ZrTeS4 (Pmn21), As substituting for S (site 1 of 4), 1 in 16 / HSE06+D3(BJ) / computed widest gap in the density of states around EF: 1.163 eV / computed E_gap (HOMO-LUMO): 0.000 eV
gamma-indium monoselenide (#160), Pd substitutional on Se (site 1 of 2), 12.5% Pd doping / DFT-HSE06 / computed widest gap in the density of states around EF: 0.517 eV / computed E_gap (HOMO-LUMO): 0.517 eV [measured: undoped InSe (rhombohedral, R3m): band gap = 1.32 eV (indirect)]
LaLuO3 (R-3), neutral Kr interstitial, 30-atom cell / PBE0-1/3 / computed widest gap in the density of states around EF: 6.675 eV / computed E_gap (HOMO-LUMO): 6.675 eV [measured: LaLuO3 (Pnma): optical gap = 5.6 eV (at an unstated temperature, on a single crystal)]
orthorhombic MgZn3Si2O8 (#44) / r²SCAN+rVV10 / computed widest gap in the density of states around EF: 2.989 eV / computed E_gap (HOMO-LUMO): 2.989 eV
orthorhombic GaAl3PAs3 (#38) / M06-SX / computed widest gap in the density of states around EF: 2.188 eV / computed E_gap (HOMO-LUMO): 2.188 eV
monoclinic La4Y2O9 (#8), neutral vacancy on the La sublattice (site 1 of 4), 30 atoms per supercell / DFT-HSE06 / computed widest gap in the density of states around EF: 2.734 eV / computed E_gap (HOMO-LUMO): 2.065 eV / total spin moment ms of the cell: 3 μ_B / maximum atom-resolved spin moment: 0.776 μ_B
monoclinic Mg5Zn3O8 (#6), neutral vacancy on the O sublattice (site 2 of 8), 32 atoms per supercell / vdW-DF3-opt1 / computed widest gap in the density of states around EF: 1.645 eV / computed E_gap (HOMO-LUMO): 1.645 eV
orthorhombic Cs2GeP2 (#72), neutral vacancy on the P sublattice, 30 atoms per supercell / HISS / computed widest gap in the density of states around EF: 1.060 eV / computed E_gap (HOMO-LUMO): 1.060 eV / total spin moment ms of the cell: 1 μ_B / maximum atom-resolved spin moment: 0.177 μ_B